DFT-PBEsol predicts that titanium(III) nitride (TiN) (P63/mmc, hexagonal) (ε_[11-20] = -2%, uniaxial) has a V/N of 9 A^3/atom. Experiment gives unstrained TiN (Fm-3m) a volume of 9.51 Å³/atom (diffraction). DFT-PBEsol gives a sheet of ZrTiS2Se2 a work function of 5.4 eV. DFT (r2SCAN) predicts that MgTe (P63/mmc) (at 6 GPa) has a computed lowest direct band-gap energy E_dir of 1.251 eV. As measured, MgTe (F-43m) at ambient pressure has a band gap of 3.6 eV. rSCAN predicts that L12 Mg3Sn has a density of states within about 0.2 eV of the Fermi energy of 0.373 states/eV per atom and an average Fermi velocity of 9.823 10⁵ m/s. DFT-PBE predicts that tetragonal barium metatitanate (P4mm, tetragonal) (ε_[001] = +1.2%, uniaxial) has a ⟨ε⊥⟩ of -0.251 %. DFT-PBEsol gives Pd2Pt2GeSi3 (Pm) (remark: doubtful: it includes the strain energy of another functional's geometry) a heat of formation of -0.6 eV per atom. rev-vdW-DF2 predicts that rammelsbergite (nickel diarsenide) (Pnnm, orthorhombic) ((001) biaxial strain, ε = +0.8%) has a V/N of 17 A^3/atom. Experimentally, unstrained NiAs2 (Pnnm) has a volume of 16.29 Å³/atom (diffraction). DFT (LDA) gives Zn5HgSe6 (P3m1, trigonal) (remark: doubtful: the gap is so narrow that the bands may be inverted) an electron effective mass m* of 0.05 mₑ.